Simulation summary

Task: estimate the SCAN result for Fe2CoNiB2 (Fmm2) (+2.25% biaxial strain in the (001) plane).
Answer: net moment 1.0 μB/atom

Task: estimate the DFT-PBE result for Fe2Ni (I4/mmm) (+1.6% biaxial strain in the (001) plane, other dimensions held).
Answer: net moment 1.9 μB/atom

Q: What does DFT-PBEsol give for barium iron niobate (P4/mmm) (-0.75% biaxial strain in the (001) plane)?
A: The net moment is 0.4 μB/atom.

Task: estimate the DFT-PBE result for La2MnAl8 (P4/mmm).
Answer: net moment 0.1 μB/atom

Task: estimate the DFT-PBE result for VWN2 (R-3m) (on the lattice of TiWN2).
Answer: net moment 0.3 μB/atom

Task: estimate the LDA (VWN)+U result for CdNiO2 (R-3m) (+2.4% biaxial strain in the (0001) plane, other dimensions held).
Answer: net moment 0.0 μB/atom

Task: estimate the LAK result for tetragonal SRO (I4/mcm).
Answer: net moment 0.4 μB/atom
When SrRuO3 (orthorhombic distorted perovskite (GdFeO3 type), Pnma) is measured, the saturation moment per atom is 0.28 μB (high-field magnetization).

Task: estimate the DFT-HSE06 result for Bi2RuFeO6 (Cm).
Answer: net moment 0.6 μB/atom

Q: What does vdW-DF give for Sr2ZrRuO6 (I4/m) (on the lattice of Sr2HfZrO6)?
A: The net moment is 0.2 μB/atom.

Q: What does LAK give for wurtzite manganese(II) oxide (spins alternating (11-20) planes)?
A: The net moment is 0.0 μB/atom.

Q: What does DFT-PBEsol give for MnSe2 (Pa-3) (remark: not the ground state)?
A: The net moment is 0.3 μB/atom.
In the lab, MnSe2 (P-3m1) shows a saturation moment per atom of 1.3 μB (monolayer, film, approximate, MBE-grown on GaSe-seeded GaAs).

Task: estimate the DFT (LDA) result for CoMnAs2 (Pmn2_1) (at 12 GPa).
Answer: net moment 0.2 μB/atom

Task: estimate the DFT-r2SCAN result for Ti2YScO6 (P3m1).
Answer: net moment 0.2 μB/atom

Q: What does DFT-PBE give for a 2D sheet of vanadium disulfide (remark: doubtful)?
A: The net moment is 0.1 μB/atom.

Task: estimate the LAK result for FePtNi2 (Cmmm).
Answer: net moment 1.3 μB/atom

Task: estimate the PBE+U result for AgMnF5 (Immm).
Answer: net moment 0.4 μB/atom